First-principles data

We ran HSE06@PBE on trigonal Cd2CaAs2 (11-20) (P-3m1, trigonal) (8.9 Å thin film) and found that its computed smallest direct gap is 0.884 eV.

When rhombohedral GeTiO3 (R-3, rhombohedral) is calculated with r²SCAN, the computed smallest direct gap is 1.615 eV.

We ran HSE06@PBE on the (11-20) surface of Cs2O (R-3m) (8.5 Å film) and found that its computed smallest direct gap is 1.904 eV. In the lab, bulk Cs2O (R-3m) shows a smallest direct gap of 2.2 eV (powder, 4.2 K, optical absorption).

We ran r2SCAN+rVV10 on orthorhombic Nb2O5 (Pmmn, orthorhombic) and found that its computed smallest direct gap is 3.411 eV. In experiments on Nb2O5 (orthorhombic T-phase, Pbam), the band gap is 3.42 eV (powder, UV-vis spectroscopy).

We ran HSE06@PBE on the (0001) surface of hexagonal Rb3Sb (P63/mmc) (16.7 Å film) and found that its computed smallest direct gap is 0.910 eV. In the lab, bulk Rb3Sb (β, Fm-3m) shows a band gap of 1.0 eV.

We ran HSE06@PBE on zinc-blende Si0.5Ge0.5 (1 1 0) (7.8 Å thick hydrogen-passivated film) and found that its computed smallest direct gap is 1.844 eV.

When monoclinic ZnHgCdTe3 (Cm, monoclinic) is calculated with HSE06@PBE, the computed smallest direct gap is 0.872 eV.

We ran HSE06 on orthorhombic AlIn2As2Sb (0 1 0) (Imm2, orthorhombic) (6.5 Å thin film) and found that its computed smallest direct gap is 1.206 eV.

We ran GLLB-SC on AlSb (F-43m) and found that its computed smallest direct gap is 2.693 eV. As measured, it has a smallest direct gap of 2.15 eV.

When wurtzite GaN (P6_3mc, hexagonal) is calculated with PBE0@PBE, the computed smallest direct gap is 3.596 eV. As measured, GaN (P63mc) has a band gap of 3.39 eV (2H, 300 K).

When trigonal Li2NaH3 (P-3m1, trigonal) is calculated with HSE06@PBE, the computed smallest direct gap is 4.863 eV.

We ran WC on a 2D form of rhombohedral GeSb2SeTe3 (R3m, rhombohedral) (1-layer slab) (remark: doubtful: the k-points may have missed a band edge, or a crossing of bands) and found that its computed smallest direct gap is 0.764 eV.